{"formula": "Ga6AlP6Sb", "sg": "No. 160", "xc": "PET-MAD-S 1.6 (machine-learned potential)", "B_0 [GPa]": 73}
{"formula": "Ga6PAs5", "sg": "No. 5", "xc": "PBEsol", "B_0 [GPa]": 72}
{"formula": "Al2Ga2S5Se", "sg": "No. 5", "xc": "PET-OMat-S+D3(BJ) (machine-learned potential)", "B_0 [GPa]": 91}
{"formula": "NbW5Mo2", "sg": "P4/mmm", "xc": "PBEsol", "B_0 [GPa]": 296}
{"formula": "TaMoAuAl5", "sg": "No. 25", "xc": "PBEsol", "B_0 [GPa]": 152}
{"formula": "Mo6InSi", "sg": "No. 123", "xc": "PBEsol", "B_0 [GPa]": 236}
{"formula": "Ba2TaGeO6", "sg": "P4/mmm", "case": "on the lattice of Ba2TaSnO6", "xc": "HSE06", "B_0 [GPa]": 84}
{"formula": "CaAg6Pb2", "sg": "No. 123", "xc": "PBEsol", "B_0 [GPa]": 64}
{"formula": "KCuH3", "sg": "No. 194", "xc": "r2SCAN", "B_0 [GPa]": 31}
{"formula": "NbAs", "sg": "No. 109", "case": "cell parameters taken from NbP", "xc": "rev-vdW-DF2", "B_0 [GPa]": 250, "experiment": "NbAs (tetragonal, I41md): bulk modulus 180 GPa (high-pressure XRD)"}
{"formula": "Ca3AsBrCl2", "sg": "P4/mmm", "case": "on the lattice of Ca3PBrCl2", "xc": "HSE06", "B_0 [GPa]": 44}
{"formula": "SrAuGe3", "sg": "I4mm", "xc": "PBEsol", "B_0 [GPa]": 75}